Simulation summary

Task: estimate the the Hubbard-I limit (on PBEsol, with multiplets scaled to measurement) result for rhombohedral holmium oxyfluoride.
Answer: valence of the f ion in the Hubbard-I limit 3 and energy to transfer an electron from the valence band to the f shell (Hubbard-I) 6.5 eV

Task: estimate the the Hubbard-I limit (on PBEsol, with multiplets scaled to measurement) result for Tm2TeS2 (Immm, orthorhombic).
Answer: valence of the f ion in the Hubbard-I limit 3 and energy to transfer an electron from the valence band to the f shell (Hubbard-I) 3.1 eV